* ice VIII (H2O) [I4_1/amd, #141], biaxially strained by +1% in the (001) plane: revPBE+D3 volume 6 Å³/atom; vs expt.: unstrained H2O (I41/amd): volume = 6.20 Å³/atom (diffraction)
* 10H-ZnS [P6_3mc, #186], biaxially strained by +1.6% in the (10-10) plane: DFT-PBEsol volume 20 Å³/atom; vs expt.: unstrained ZnS (10-layer polytype, P63mc): volume = 19.76 Å³/atom (diffraction)
* RuIrO4 [Cmmm, #65], biaxially strained by -2.25% in the (100) plane: vdW-DF2 volume 11 Å³/atom
* GeC7 [P-43m, #215], biaxially strained by +1% in the (001) plane: DFT-r2SCAN volume 7 Å³/atom
* Ta2NbCo9 [P-3m1, #164]: PET-OMat-S (machine-learned potential) volume 12 Å³/atom
* IrCu5 [R-3m], at 6 GPa: MACE-MPA-0 (machine-learned potential) volume 13 Å³/atom
* K2CuBiBr6 [Fm-3m, #225], 1 GPa: DFT-PBE volume 33 Å³/atom
* ScGe2SbTe5 [P3m1]: rev-vdW-DF2 volume 29 Å³/atom
* HfMo2Si6 [C222]: DFT-r2SCAN volume 14 Å³/atom
* NaBiTi2O6 [R3], at 4 GPa: DFT (LDA) volume 11 Å³/atom
* ordered ZnS0.5Se0.5 [P3m1, #156], -1% uniaxial deformation along [11-20]: Stillinger-Weber (force field) volume 21 Å³/atom
* CuIn [Pm-3m, #221]: DFT-PBE volume 18 Å³/atom
* scheelite-type CaMoO4 [I41/a], -0.5% biaxial strain in the (001) plane: PET-MAD-S 1.6 (machine-learned potential) volume 13 Å³/atom; vs expt.: unstrained CaMoO4 (I41/a): volume = 12.98 Å³/atom (diffraction)
* KMgSb [P4/nmm, #129], biaxially strained by -4.5% in the (110) plane: DFT-PBE volume 31 Å³/atom; vs expt.: unstrained KMgSb (P4/nmm): volume = 31.65 Å³/atom (diffraction)
* ordered HgS0.5Se0.5 [Cm, #8]: Stillinger-Weber (force field) volume 27 Å³/atom
* CdO [Fm-3m, #225]: DFT-r2SCAN volume 13 Å³/atom; vs expt.: volume = 12.94 Å³/atom (diffraction)